Calculated properties

| crystal | symmetry | case | theory | remark | calculated band-gap energy [eV] | expt. |
|---|---|---|---|---|---|---|
| AgCuSn | I4mm, #107 | - | DFT-LDA | - | 0.00 | - |
| CdZn$_{3}$O$_{4}$ | P$\bar{4}$m2, #115 | - | r²SCAN0 | - | 2.77 | CdZn3O4 (alloy, P63mc): band gap 2.46 eV (film, near-band-edge luminescence) |
| AgTaCl6 | R-3 | +0.75% biaxial strain in the (0001) plane | rSCAN | - | 2.25 | - |
| Ta$_{2}$CrIr | P4/mmm, #123 | - | DFT-LDA | - | 0.00 | - |
| w-boron nitride | P6$_{3}$mc, #186 | (11$\bar{2}$0) biaxial strain, ε$_{∥}$ = +1%, ε$_{⊥}$ = 0 | revM11 | - | 11.93 | unstrained BN (hexagonal, P63/mmc): band gap 5.9 eV |
| SrMg$_{2}$Hf$_{2}$O$_{7}$ | I4/mmm, #139 | - | PBEsol+U | - | 3.59 | - |
| NaAg2BiCl6 | R3 | - | rVV10 | - | 2.70 | - |
| Hf$_{2}$Ir$_{2}$BiSb | P$\bar{4}$m2, #115 | - | r²SCAN-L | - | 0.26 | - |
| NaGeSb | P6$_{3}$mc, #186 | +1% equibiaxial strain in (0001) | evGW0@r²SCAN | - | 0.47 | - |
| BaCaAuAs | F-43m | - | PBEsol0 | - | 1.29 | - |
| B$_{2}$AsSb | R3m, #160 | - | DFT (PBEsol) | - | 0.59 | - |
| wurtzite gallium(III) arsenide | P6$_{3}$mc, #186 | +6.75% [0001]/[11$\bar{2}$0] shear strain | HSE06 hybrid DFT | - | 1.10 | unstrained GaAs (cubic, F-43m): band gap 1.42 eV (direct) |
| InGa6As7 | I-4m2 | - | GW (G0W0@r²SCAN) | - | 1.25 | - |
| Ag$_{5}$Si | P$\bar{6}$2m, #189 | - | HSE06 hybrid DFT | - | 0.00 | - |
| tungsten trifluoride (WF$_{3}$) | C2/m, #12 | +0.8% equibiaxial strain in (001) | r²SCAN+rVV10 | - | 0.66 | - |
| TaRhCoMn | I$\bar{4}$m2, #119 | - | optB88-vdW | - | 0.00 | - |
| TiVZn4 | P4/mmm | - | PBEsol+DMFT | - | 0.00 | - |
| SiSbH | R3m, #160 | - | r²SCANh | - | 2.09 | - |
| FrOsF6 | R-3m | - | HSE03 | - | 3.42 | - |
| mercury(II) cyanamide (HgCN$_{2}$) | P2$_{1}$/c, #14 | - | HSE06 hybrid DFT | - | 2.99 | - |
| K$_{3}$BiTe$_{4}$ | I$\bar{4}$3m, #217 | - | mBJ | doubtful: the gap is so narrow that the bands may be crossed or inverted | 0.13 | - |
| TiRuNiAl | P4mm, #99 | in the unit cell of TiRuRhAl | HSE06 hybrid DFT | - | 0.00 | - |
| In3GaTe2Se2 | R3m | +0.75% shear strain between [1-100] and [11-20] | r²SCAN+D3(BJ) | - | 0.29 | - |
| Ba$_{2}$SrCaS$_{4}$ | P2/m, #10 | - | HSE06 hybrid DFT | - | 3.13 | - |
| 1T-HfSe2 | P-3m1 | at 1 GPa | HSE06+D3(BJ) | - | 0.66 | HfSe2 (P-3m1) at ambient pressure: band gap 1.13 eV |
| W$_{3}$Ge | Pm$\bar{3}$n, #223 | - | HSE06 hybrid DFT | - | 0.00 | - |
| AgYSn2 | P4/mmm | on the lattice of MgYSn2 | HSE06 hybrid DFT | - | 0.00 | - |
| Ir$_{4}$SbAs$_{3}$Te$_{4}$ | Cm, #8 | - | HSE06 hybrid DFT | doubtful | 0.52 | - |
| Hg$_{5}$SSe$_{4}$ | R3m, #160 | - | HISS | - | 0.21 | - |
| CsNaCdO$_{2}$ | C2/m, #12 | - | B3LYP | - | 2.90 | - |
| Ag$_{2}$POF$_{5}$ | Imm2, #44 | - | r²SCANh | - | 3.40 | - |
| Zn$_{2}$PN$_{3}$ | Cmc2$_{1}$, #36 | +1% equibiaxial strain in (010) | r2SCAN meta-GGA | - | 3.01 | unstrained Zn2PN3 (Cmc21): band gap 3.7 eV (powder, diffuse reflectance) |